First-principles data

At the PBEsol level, Ga3Ni2 in P-3m1 shows a density of electronic states g(E) within roughly 0.2 eV on either side of the Fermi level of 0.286 states/eV per atom.
At the GLLB-SC level, a free-standing 2D crystal of ScBi2SbSe2Te4 shows an orientationally averaged effective hole mass (harmonic average) of 0.557 m_0.
According to r2SCAN, Sn2Pb2TeSSe2 in P4/mmm (+0.75% isotropic strain within the (100) plane) has a c lattice constant of 37.14 angstrom, a density ρ of 6.835 g/cm³, an average nearest-neighbor distance of 3.005 angstrom, a shortest Pb–neighbor distance in the first coordination shell of 2.885 angstrom, a maximum first-shell bond length around lead of 3.283 angstrom and an ε⊥ (normal to the (100) plane) of -0.510 %.
According to BLYP, Zr3CN2 in C2/m (lattice parameters set to Ti3CN2 values) has a calculated E_gap of 0.0 eV.
At the LDA level, B2NP in P-6m2 shows a mean atomic volume of 12 Å^3/atom.
According to HSE06@PBE, Sn3CdS4 in C2/m has a calculated min. direct gap of 1.204 eV.
At the MACE-MPA-0 (machine-learned potential) level, Mo6W in R-3 (-1% isotropic strain within the (0001) plane) shows a mean atomic volume of 16 Å^3/atom.
At the PBEsol level, HfTaZr2Si4 in Pmmm shows a formation enthalpy of -0.5 eV/atom.
At the rSCAN level, In2BeP2S in P-6m2 (remark: doubtful: it includes the strain energy of another functional's geometry) shows a formation enthalpy of -0.2 eV/atom.
According to revPBE+D3(BJ), CuLa2Si in P4/mmm has a density of electronic states g(E) within roughly 0.2 eV on either side of the Fermi level of 0.761 states/eV per atom and a mean carrier speed at the Fermi energy of 3.410 10⁵ m/s.
At the PET-OMat-S+D3(BJ) (machine-learned potential) level, ordered In0.5Ga0.5Sb in P3m1 (-1% isotropic strain within the (0001) plane) shows a softest optical mode frequency at q = 0 (negative if unstable) of 25.87 cm^-1.
According to SevenNet-l3i5 (machine-learned potential), ZnGeN2 in R3m (+1.5% shear strain between [11-20] and [1-100]) (remark: without LO-TO splitting) has a maximum zone-center phonon frequency (no LO-TO splitting) of 755 cm^-1. In the lab, unstrained ZnGeN2 (Pna21) shows a highest zone-centre phonon of 785.9 cm⁻¹ (single crystal, polarized micro-Raman).
According to PET-MAD-S 1.6 (machine-learned potential), TiZnI6 in R-3 has a stiffness matrix element C44 of 11.71 GPa, a Poisson's ratio (Voigt–Reuss–Hill average) of 0.278, a vL (polycrystal) of 2.788 km s⁻¹, an aggregate shear-wave velocity VS of 1.547 km s⁻¹ and a Debye temperature from elastic constants of 158.7 K.
At the PBE level, Sn3Ge4S7 in C2/m shows a mean atomic volume of 22 Å^3/atom.
At the PET-OMat-S (machine-learned potential) level, Cs2PtI6 in Fm-3m shows a mean atomic volume of 45 Å^3/atom. Experiment gives Cs2PtI6 (Fm-3m) a volume of 40.73 Å³/atom (diffraction).
According to PBEsol+SOC, a free-standing 2D crystal of PdPtSe2S2 (+1% uniaxial strain along the shortest lattice vector) (remark: doubtful) has an ionization energy of 5.7 eV.